Computed values

Q: What does GGA-PBEsol give for trigonal NbSiC$_2$ (P3m1) (-1% uniaxial strain along [11-20])?
A: The volume is 12.0 Å³ per atom.

Task: estimate the r²SCAN result for cadmium telluride (CdTe).
Answer: volume 35.3 Å³ per atom
Experiment gives CdTe (F-43m) a volume of 34.01 Å³/atom (diffraction).

Task: estimate the PET-MAD-S 1.6 (machine-learned potential) result for Ag2NiSn (P4/nmm) (+3% biaxial strain in the (110) plane).
Answer: volume 17.0 Å³ per atom

Task: estimate the MACE-MPA-0+D3(BJ) (machine-learned potential) result for orthorhombic scandium tantalate (ScTaO$_4$) (Cmmm) (+0.8% biaxial strain in the (001) plane).
Answer: volume 12.1 Å³ per atom

Q: What does GGA-PBE give for Hg4Zn2Se3Te3 (Pm) (+1% biaxial strain in the (100) plane)?
A: The volume is 31.8 Å³ per atom.

Q: What does r²SCAN give for orthorhombic silver sulphide (Ag$_2$S) (Cmcm)?
A: The volume is 20.4 Å³ per atom.
When Ag2S (P21/c) is measured, the volume is 18.95 Å³/atom (diffraction).

Q: What does MACE-MPA-0 (machine-learned potential) give for monoclinic Cu$_3$Ni$_2$ (C2/m) (-2% uniaxial strain along [100])?
A: The volume is 11.4 Å³ per atom.

Q: What does PBEsol+D3 give for trigonal CdPb$_2$SeTe$_2$ (P3m1) (at 3 GPa)?
A: The volume is 27.2 Å³ per atom.